We ran MS2 on Ba4Ru3O10 (Cmce) and found that its C33 is 160 GPa, its C44 is 50.4 GPa and its C66 is 42.7 GPa.
When mullite-type BiMn2O5 is calculated with BLYP, the C33 is 239 GPa, the C44 is 68.0 GPa and the C66 is 62.6 GPa.
We ran RPBE on rock-salt SmTe (Fm-3m) (4f electrons in the valence) and found that its C33 is 80.0 GPa, its C44 is 14.8 GPa and its C66 is 14.8 GPa.
When alpha-AgGaO2 (R-3m) is calculated with r2SCAN0, the C33 is 486 GPa, the C44 is 10.4 GPa and the C66 is 88.9 GPa.
We ran BEEF-vdW on MnSiO3 (P21/c) and found that its C33 is 152 GPa, its C44 is 43.4 GPa and its C66 is 43.6 GPa.
When matlockite-type SrClF is calculated with r2SCAN0, the C33 is 76.5 GPa, the C44 is 30.6 GPa and the C66 is 32.6 GPa. As measured, it has a C33 of 76.8 GPa (ultrasonic and Brillouin scattering), a C44 of 28.7 GPa (ultrasonic and Brillouin scattering) and a C66 of 31.5 GPa (ultrasonic and Brillouin scattering).
When delafossite CoPdO2 (R-3m) is calculated with rev-vdW-DF2, the C33 is 541 GPa, the C44 is 58.4 GPa and the C66 is 97.8 GPa.
When wurtzite CdS is calculated with MS2, the C33 is 90.4 GPa, the C44 is 14.4 GPa and the C66 is 16.0 GPa. Experimentally, it has a C33 of 95.2 GPa (greenockite, single crystal), a C44 of 14.7 GPa (hexagonal, single crystal, 293 K, ultrasonic) and a C66 of 16.3 GPa.
When CaF2 (Fm-3m) is calculated with revPBE+D3, the C33 is 152 GPa, the C44 is 28.2 GPa and the C66 is 28.2 GPa. When it is measured, the C44 is 33.9 GPa (fluorite, single crystal, 298 K) and the C66 is 33.8 GPa (fluorite, single crystal).
We ran hybrid DFT (HSE06) on Be (P63/mmc) and found that its C33 is 400 GPa, its C44 is 181 GPa and its C66 is 148 GPa. Experimentally, it has a C33 of 336.4 GPa (hcp, single crystal), a C44 of 162.5 GPa (hcp, single crystal) and a C66 of 132.8 GPa.
We ran hybrid DFT (HSE06) on chalcopyrite AgGaS2 and found that its C33 is 78.3 GPa, its C44 is 28.9 GPa and its C66 is 33.8 GPa. As measured, it has a C33 of 75.1 GPa (chalcopyrite), a C44 of 24.1 GPa (tetragonal, single crystal, 298 K) and a C66 of 30.8 GPa (chalcopyrite, Brillouin scattering).
We ran optB88-vdW on LaFe4Sb12 (Im-3) and found that its C33 is 188 GPa, its C44 is 45.8 GPa and its C66 is 45.8 GPa.
When NbN (Fm-3m) is calculated with r2SCAN+rVV10, the C33 is 722 GPa, the C44 is 74.1 GPa and the C66 is 74.1 GPa. When it is measured, the C44 is 117 GPa (295 K, neutron scattering).
When alpha-Mg3Bi2 (P-3m1) is calculated with AM05, the C33 is 68.9 GPa, the C44 is 15.5 GPa and the C66 is 14.5 GPa.
When orthorhombic perovskite NdScO3 is calculated with hybrid DFT (HSE06), the C33 is 299 GPa, the C44 is 90.9 GPa and the C66 is 109 GPa.
When TmPO4 (I4_1/amd) is calculated with vdW-DF-cx, the C33 is 386 GPa, the C44 is 83.4 GPa and the C66 is 20.7 GPa. In the lab, TmPO4 (I41/amd) shows a C44 of 67 GPa (zircon, earlier measurement) and a C66 of 16 GPa (zircon, earlier measurement).